We ran HSE06 on ZnK₂Cl₄ in Pnma, no. 62 and found that its calculated Eg^dir is 5.96 eV and its calculated SOC-corrected band gap is 5.96 eV.
When Rh₂TlLi₃O₆ in C2/m, no. 12 is calculated with HSE06, the calculated Eg^dir is 3.29 eV, the calculated SOC-corrected band gap is 2.88 eV and the calculated minimum direct band gap with spin-orbit coupling is 3.25 eV.
We ran r²SCAN+U on CoFrF₆ in P-1, no. 2 and found that its calculated Eg^dir is 1.38 eV and its calculated SOC-corrected band gap is 1.20 eV.
When PtF₄ in P2₁2₁2₁, no. 19 is calculated with HSE06, the calculated Eg^dir is 3.16 eV, the calculated SOC-corrected band gap is 3.02 eV and the calculated minimum direct band gap with spin-orbit coupling is 3.02 eV.
We ran r²SCAN+rVV10 on C₁₀H₈B₂N₄F₄ in C2/m, no. 12 and found that its calculated Eg^dir is 1.65 eV.
We ran HSE06 on ScCuLa₂Se₅ in Cmc2₁, no. 36 and found that its calculated Eg^dir is 1.02 eV and its calculated SOC-corrected band gap is 0.86 eV.
When HfIn₂I₂Cl₄ in C2/m, no. 12 is calculated with HSE06, the calculated Eg^dir is 3.35 eV, the calculated SOC-corrected band gap is 2.78 eV and the calculated minimum direct band gap with spin-orbit coupling is 3.22 eV.
We ran HSE06 on marcasite-type RuAs2 in Pnnm and found that its calculated Eg^dir is 1.56 eV and its calculated SOC-corrected band gap is 0.96 eV. Experiment gives it a band gap of 0.69 eV (powder, temperature-dependent resistivity).